{"formula": "18R-ZnS", "sg": "R3m", "xc": "DFT-LDA", "E_form [eV per atom]": -0.8, "experiment": "ZnS (phase not stated): formation enthalpy -48.5 kcal/mol (298 K)"}
{"formula": "Ga₅InP₄As₂", "sg": "Cm, monoclinic", "xc": "PET-OMat-S (machine-learned potential)", "remark": "without LO-TO splitting", "top zone-centre optical mode [cm⁻¹]": 354}
{"formula": "Ti3VO8", "sg": "P-4m2", "case": "+1.5% uniaxial strain along [001]", "xc": "MACE-MPA-0 (machine-learned potential)", "strain-induced change in total energy [meV/atom]": 0.801, "uniaxial normal stress (compression negative) [GPa]": 1.410}
{"formula": "InBN2", "sg": "R3m", "xc": "HSE06@PBE", "computed lowest direct bandgap [eV]": 1.919}
{"formula": "magnesium cadmium tin oxide (MgCd₂SnO₄)", "sg": "P3m1, trigonal", "xc": "DFT (PBE)", "density [g cm⁻³]": 5.476, "mean NN distance [Å]": 2.154, "lattice constant a [Å]": 3.555, "cell parameter along the c axis [Å]": 11.96, "average distance from the Sn site to its 4 nearest neighbors [Å]": 2.332}
{"formula": "ordered Nb₀.₅Ta₀.₅N", "sg": "P-3m1, trigonal", "xc": "MACE-MPA-0 (machine-learned potential)", "Voigt–Reuss–Hill shear modulus [GPa]": 166.1, "modulus of elasticity (Hill average) [GPa]": 436.9, "stiffness matrix element C11 [GPa]": 626.9, "stiffness matrix element C12 [GPa]": 286.6, "stiffness matrix element C13 [GPa]": 257.6, "stiffness matrix element C33 [GPa]": 690.9}
{"formula": "Ti₂CSi", "sg": "Pmmn, orthorhombic", "xc": "LAK", "remark": "doubtful: it includes the strain energy of another functional's geometry", "E_form [eV per atom]": -0.5}
{"formula": "Sc3GaO6", "sg": "R3", "xc": "DFT (PBEsol)", "V/N [A^3/atom]": 12}
{"formula": "ordered In₀.₄Al₀.₄Ga₀.₂Sb", "sg": "C2, monoclinic", "xc": "DFT (PBE)", "remark": "doubtful: the gap is so narrow that the bands may be inverted", "electron effective mass m* [mₑ]": 0.02}
{"formula": "β-tin elemental silicon", "xc": "GFN1-xTB (tight binding)", "remark": "without LO-TO splitting", "top zone-centre optical mode [cm⁻¹]": 295, "experiment": "Si (diamond, Fd-3m): highest zone-centre phonon 15.56 THz (Raman spectroscopy)"}
{"formula": "Ge₂Si", "sg": "I4/mmm, tetragonal", "xc": "LAK", "DOS near E_F (about ±0.2 eV) [states/eV per atom]": 0.374, "⟨v_F⟩ [10⁵ m/s]": 13.19}
{"formula": "hafnium vanadium carbide (HfV₃C₄)", "sg": "C2/m, monoclinic", "xc": "PET-OMat-S (machine-learned potential)", "remark": "without LO-TO splitting", "top zone-centre optical mode [cm⁻¹]": 721}
{"formula": "WO3", "sg": "Pbca", "case": "+1% uniaxial strain along [001]", "xc": "PET-OMat-S (machine-learned potential)", "remark": "doubtful", "V/N [A^3/atom]": 14, "experiment": "unstrained WO3 (P21/c): volume 13.24 Å³/atom (diffraction)"}
{"formula": "Fe2Co3Au3", "sg": "Pmmm", "case": "at 4 GPa", "xc": "PET-OMat-S (machine-learned potential)", "V/N [A^3/atom]": 14}
{"formula": "HgCd₂S₂Se", "sg": "P3m1, trigonal", "case": "same cell size and shape as HgZn₂S₂Se", "xc": "hybrid DFT (HSE06)", "computed bandgap [eV]": 1.4}
{"formula": "GaAlNP", "sg": "R3m", "xc": "DFT (PBEsol)", "Voigt–Reuss–Hill shear modulus [GPa]": 59.16, "modulus of elasticity (Hill average) [GPa]": 151.7, "stiffness matrix element C11 [GPa]": 198.7, "stiffness matrix element C12 [GPa]": 65.91, "stiffness matrix element C13 [GPa]": 66.41, "stiffness matrix element C33 [GPa]": 255.2}
{"formula": "cadmium magnesium zinc oxide (Cd₃MgZn₂O₆)", "sg": "P31m, trigonal", "case": "-1% [11-20] uniaxial strain", "xc": "DFT (PBEsol)", "V/N [A^3/atom]": 14}
{"formula": "B2 TiZn", "sg": "Pm-3m, cubic", "case": "Pmma before structural optimization", "xc": "MACE-MPA-0 (machine-learned potential)", "E_form [eV per atom]": -0.2}
{"formula": "Ga₂B₃N₄As", "sg": "R3m, rhombohedral", "xc": "DFT (r2SCAN)", "computed bandgap [eV]": 0.0}
{"formula": "vanadium platinum telluride (VPtTe₄)", "sg": "P2/m, monoclinic", "xc": "DFT (PBEsol)", "E_form [eV per atom]": -0.3}
{"formula": "MgI2", "case": "sheet, +1.6% uniaxial strain in its plane, at right angles to a shortest lattice vector", "xc": "vdW-DF-cx", "lowest optical phonon frequency at Γ (imaginary shown as negative) [cm⁻¹]": 62.35}
{"formula": "Ba2ZrSnO6", "sg": "Fm-3m", "xc": "rev-vdW-DF2", "electron effective mass m* [mₑ]": 0.46}
{"formula": "Cd₃Zn₃S₅Se", "sg": "Cm, monoclinic", "case": "+1% isotropic strain within the (001) plane", "xc": "optB88-vdW", "orientationally averaged effective hole mass (harmonic average) [mₑ]": 0.363}
{"formula": "Cu2InGaTe4", "sg": "I-4", "case": "+1.5% uniaxial strain along [001]", "xc": "vdW-DF2", "computed lowest direct bandgap [eV]": 0.186, "experiment": "Cu2InGaTe4 (alloy, I-42d): band gap 1.27 eV (film, optical absorption)"}
{"formula": "ordered Sc₀.₅Al₀.₅N", "sg": "R-3m, rhombohedral", "xc": "DFT (PBE)", "static ε_r": 37}
{"formula": "RbCuF3", "sg": "Pm-3m", "case": "on the lattice of RbFeF3", "xc": "DFT (PBEsol)", "B_0 [GPa]": 63}
{"formula": "Rb4HCl3", "sg": "P4/mmm", "xc": "PBEsol+D3", "B_0 [GPa]": 16}
{"formula": "ordered InP₀.₂As₀.₄Sb₀.₄", "sg": "Imm2, orthorhombic", "case": "+1.5% isotropic strain within the (001) plane", "xc": "DFT (PBE)", "maximum distance from Sb to its first-shell neighbors [Å]": 2.876, "out-of-plane strain ε_⊥ for the (001) orientation [%]": -1.591}
{"formula": "ordered Ba₀.₅Ca₀.₅MnO₃", "sg": "P-6m2, hexagonal", "case": "same cell size and shape as BaSrMn₂O₆", "xc": "DFT (PBE)", "remark": "doubtful: the gap is so narrow that the bands may be inverted", "orientationally averaged effective hole mass (harmonic average) [mₑ]": 2.969}
{"formula": "gallium aluminum oxide (GaAlO₃)", "sg": "Cm, monoclinic", "case": "-2.4% biaxial (100) strain at constant perpendicular cell length", "xc": "PBE0@PBE", "computed bandgap [eV]": 6.2, "experiment": "GaAlO3 (alloy, R-3c): band gap 6.45 eV (film, XPS energy-loss onset)"}
{"formula": "yttrium scandium indium nitride (YSc₂InN₄)", "sg": "I-4m2, tetragonal", "xc": "DFT (r2SCAN)", "lowest optical phonon frequency at Γ (imaginary shown as negative) [cm⁻¹]": 143.7}
{"formula": "ordered In₀.₅Ga₀.₅P₀.₅Sb₀.₅", "sg": "P3m1, trigonal", "case": "-2.4% isotropic strain within the (0001) plane", "xc": "DFT (PBE)", "out-of-plane strain ε_⊥ for the (0001) orientation [%]": 1.047}